Computed values

formula, symmetry, system, measured, functional, remark, result
PdCo2S4, Fd-3m, -, -, r2SCAN, -, V/N 15.5 Å³ per atom
wurtzite GaP, P63mc, -, "GaP (F-43m): formation enthalpy = -103 kJ/mol, or -0.535 eV per atom (from red phosphorus, at 298 K, by solution calorimetry in liquid tin)", r2SCAN, doubtful: it includes the strain energy of another functional's geometry, ΔEf -0.50 eV per atom
InScSi2O7, C2, -, -, LDA, -, effective mass of electrons 0.54 m0
ordered Na0.5Li0.5AlO2, C2/m, "(010)-oriented surface, d_slab = 4.3 Å", -, PBE, doubtful: it includes the strain energy of another functional's geometry, surface energy 1.77 J m⁻²